Computed values

formula & symmetry & theory & remark & result & measured \\
\hline
Hf12CoAgBi4 & P-62m, No. 189 & MACE-MPA-0 (machine-learned potential) & - & modulus of rigidity (Hill average) 46.47 GPa; VRH-averaged elastic modulus E 122.5 GPa; elastic stiffness constant C11 174.6 GPa; elastic stiffness constant C12 96.38 GPa; elastic stiffness constant C13 86.92 GPa; elastic stiffness constant C33 132.0 GPa & - \\
Cd2SO & P4/mmm, No. 123 & LDA & - & modulus of rigidity (Hill average) 44.04 GPa; VRH-averaged elastic modulus E 117.3 GPa; Hill-averaged Poisson ratio 0.332; longitudinal wave speed c_L in a polycrystal 4.934 km s⁻¹; transverse elastic wave velocity in the polycrystal 2.477 km s⁻¹; elastic-constant Debye temperature T_D 329.7 K & - \\
Ag3Pd & Pm-3m, No. 221 & EAM (force field) & - & modulus of rigidity (Hill average) 36.69 GPa; VRH-averaged elastic modulus E 99.23 GPa; largest normal-mode wavenumber at the simulation cell's Brillouin-zone center 186.2 cm^-1; mixing enthalpy (reference states: Ag and Pd, both in space group Fm-3m) 60.54 meV per atom; Hill-averaged Poisson ratio 0.352; longitudinal wave speed c_L in a polycrystal 3.839 km s⁻¹ & - \\
BaSrZrTiO6 & F-43m & rigid-ion Morse (force field) & - & modulus of rigidity (Hill average) 90.66 GPa; VRH-averaged elastic modulus E 231.1 GPa; largest normal-mode wavenumber at the simulation cell's Brillouin-zone center 890.1 cm^-1; Hill-averaged Poisson ratio 0.275; longitudinal wave speed c_L in a polycrystal 7.166 km s⁻¹; transverse elastic wave velocity in the polycrystal 3.993 km s⁻¹ & - \\
Sb2Ge2Se5 & P-3m1, No. 164 & LDA & doubtful & modulus of rigidity (Hill average) 35.81 GPa; VRH-averaged elastic modulus E 87.34 GPa; elastic stiffness constant C11 114.6 GPa; elastic stiffness constant C12 27.63 GPa; elastic stiffness constant C13 31.86 GPa; elastic stiffness constant C33 67.59 GPa & - \\
LaSi2NbO8 & I-4m2, No. 119 & PBEsol & - & modulus of rigidity (Hill average) 67.74 GPa; VRH-averaged elastic modulus E 181.2 GPa; elastic stiffness constant C11 337.3 GPa; elastic stiffness constant C12 52.35 GPa; elastic stiffness constant C13 123.7 GPa; elastic stiffness constant C33 434.1 GPa & - \\
MgSiO3 & C2/m, No. 12 & MACE-MPA-0+D3(BJ) (machine-learned potential) & - & modulus of rigidity (Hill average) 66.44 GPa; VRH-averaged elastic modulus E 177.7 GPa; Hill-averaged Poisson ratio 0.337; longitudinal wave speed c_L in a polycrystal 8.649 km s⁻¹; transverse elastic wave velocity in the polycrystal 4.285 km s⁻¹; elastic-constant Debye temperature T_D 683.0 K & MgSiO3 (Pbca): Poisson's ratio 0.215 (295 K, Voigt-Reuss-Hill average of measured elastic constants); MgSiO3 (Pnma): shear modulus 172.9 GPa (polycrystal, Brillouin scattering); MgSiO3 (enstatite, Pbca): Debye temperature 731 K (from elastic constants, from room-temperature mean sound velocity); MgSiO3 (perovskite, Pnma): longitudinal speed of sound 10.7 km/s (300 K), transverse speed of sound 6.69 km/s (298 K); MgSiO3 (phase not stated): Young's modulus 90 GPa (ceramic) \\
Sn4GeC3 & P-43m, No. 215 & PET-OMAD-S (machine-learned potential) & - & modulus of rigidity (Hill average) 52.48 GPa; VRH-averaged elastic modulus E 133.8 GPa; largest normal-mode wavenumber at the simulation cell's Brillouin-zone center 536.3 cm^-1; ΔE_mix vs. F-43m SnC and F-43m SnGe 186.7 meV per atom & - \\
Co5Pt & P2/m, No. 10 & PET-OMat-S (machine-learned potential) & - & modulus of rigidity (Hill average) 94.78 GPa; VRH-averaged elastic modulus E 239.6 GPa; Hill-averaged Poisson ratio 0.264; longitudinal wave speed c_L in a polycrystal 5.080 km s⁻¹; transverse elastic wave velocity in the polycrystal 2.876 km s⁻¹; elastic-constant Debye temperature T_D 417.9 K & - \\
SrPb2F6 & P-3m1, No. 164 & SevenNet-0 (machine-learned potential) & - & modulus of rigidity (Hill average) 26.18 GPa; VRH-averaged elastic modulus E 68.68 GPa; elastic stiffness constant C11 95.56 GPa; elastic stiffness constant C12 43.36 GPa; elastic stiffness constant C13 44.81 GPa; elastic stiffness constant C33 90.42 GPa & - \\
HfZrGeSiO8 & I-4, No. 82 & MACE-MPA-0 (machine-learned potential) & - & modulus of rigidity (Hill average) 90.69 GPa; VRH-averaged elastic modulus E 238.8 GPa; elastic stiffness constant C11 389.3 GPa; elastic stiffness constant C12 165.6 GPa; elastic stiffness constant C13 142.1 GPa; elastic stiffness constant C33 298.1 GPa & - \\
AgPt & P4/mmm, No. 123 & r2SCAN & - & modulus of rigidity (Hill average) 42.83 GPa; VRH-averaged elastic modulus E 118.7 GPa; Hill-averaged Poisson ratio 0.386; longitudinal wave speed c_L in a polycrystal 3.850 km s⁻¹; transverse elastic wave velocity in the polycrystal 1.661 km s⁻¹; elastic-constant Debye temperature T_D 220.8 K & - \\
Pd2Pt2SiGe3 & Pm, No. 6 & MACE-MPA-0 (machine-learned potential) & - & modulus of rigidity (Hill average) 45.79 GPa; VRH-averaged elastic modulus E 123.6 GPa; largest normal-mode wavenumber at the simulation cell's Brillouin-zone center 321.9 cm^-1; ΔE_mix vs. Pmc21 PdPtGe2 and Pmc21 PdPtSi2 10.86 meV per atom & - \\
Cs4SnPb3F12 & Im-3m & SevenNet-0 (machine-learned potential) & - & modulus of rigidity (Hill average) 15.68 GPa; VRH-averaged elastic modulus E 41.60 GPa; largest normal-mode wavenumber at the simulation cell's Brillouin-zone center 375.4 cm^-1; Hill-averaged Poisson ratio 0.327; longitudinal wave speed c_L in a polycrystal 3.370 km s⁻¹; transverse elastic wave velocity in the polycrystal 1.710 km s⁻¹ & - \\
PtCdPb & P4/nmm, No. 129 & PBE & - & modulus of rigidity (Hill average) 16.03 GPa; VRH-averaged elastic modulus E 44.77 GPa; elastic stiffness constant C11 98.41 GPa; elastic stiffness constant C12 61.87 GPa; elastic stiffness constant C13 56.79 GPa; elastic stiffness constant C33 97.86 GPa & - \\
Lu2GeSiO7 & Cm & MACE-MPA-0 (machine-learned potential) & - & modulus of rigidity (Hill average) 61.27 GPa; VRH-averaged elastic modulus E 161.5 GPa; largest normal-mode wavenumber at the simulation cell's Brillouin-zone center 993.7 cm^-1 & - \\